Formula  Space group  Case  Method  Remark  Result  observed
Cd2 Hg1 Mg2 S5  R3m, #160  -  PBEsol  -  average electron effective mass 0.13 m_e  -
carobbiite (potassium fluoride)  -  -2% uniaxial strain along [001]  r²SCAN+D3(BJ)-ATM  without LO-TO splitting  maximum zone-center phonon frequency (no LO-TO splitting) 235 1/cm  unstrained KF (Fm-3m): highest zone-centre phonon 185.8 cm⁻¹
Ag4CTe6O  P-62m  on the lattice of Li4CTe6O  PBE  -  average DOS within approximately ±0.4 eV of the Fermi level 0.455 states/eV per atom  -
Ba2BiNbO6  Fm-3m  -  MACE-MPA-0 (machine-learned potential)  -  isotropic aggregate VP 5.306 km s⁻¹; isotropic aggregate VS 2.551 km s⁻¹; θD from elastic constants 334.7 K  -
cobalt aluminate (CoAl2O4)  Fd-3m, #227  -3.6% uniaxial strain along [110]  r2SCAN  -  net magnetization 0.00 μ_B/atom  -
AgNi  P4/mmm  -1.2% uniaxial strain along [001]  PBEsol  -  a 2.709 Å; c 3.657 Å; crystallographic density Dx 10.31 g/cc; mean nearest-neighbour distance 2.648 Å; shortest bond length from Ni to its first coordination sphere 2.648 Å; longest center-to-vertex distance in the Ni coordination polyhedron 2.709 Å  -
Cd2SbI  P-6m2  at 0.5 GPa  SevenNet-0 (machine-learned potential)  -  cell volume per atom 30.6 Å³ per atom  -
zinc selenide (ZnSe)  -  +1% biaxial strain in the (001) plane  PBEsol  doubtful  low-frequency dielectric constant 10.4  unstrained ZnSe (F-43m): static permittivity 8.66
lithium oxide (Li2O)  Fm-3m, #225  +2.4% biaxial strain in the (001) plane  r²SCAN+D3(BJ)  -  cell volume per atom 8.3 Å³ per atom  unstrained Li2O (Fm-3m): volume 8.19 Å³/atom (diffraction)
C3 Nb1 Si3 Sn1  Cm, #8  on the lattice of GeSi3C3Sn  rSCAN  -  average DOS within approximately ±0.2 eV of the Fermi level 0.374 states/eV per atom  -
Sc1 Ta1 V1 Zr1  Pmm2, #25  -  PW91  -  average DOS within approximately ±0.2 eV of the Fermi level 1.050 states/eV per atom; Fermi velocity averaged over the Fermi surface 3.180 10⁵ m/s  -
Hg4 Pt1  Im-3m, #229  -  PBE  -  average DOS within approximately ±0.2 eV of the Fermi level 0.200 states/eV per atom  -
Ni6 Pt1 Ru1 Si8  Pm, #6  -  PBEsol  -  cell volume per atom 12.5 Å³ per atom  -
Au3 Co3 Sn2  R3m, #160  at 6 GPa  PET-OMat-S (machine-learned potential)  -  cell volume per atom 16.7 Å³ per atom  -
TiSiO4  Cc  -  rigid-ion Morse (force field)  -  frequency of the lowest Γ-point optical mode (negative values denote imaginary frequencies) 33.67 1/cm  -
L12 Ni3Fe  -  -  r2SCAN  -  net magnetization 1.32 μ_B/atom  saturation moment per atom 1.2 μB (Cu3Au type, 0 K, ordered state)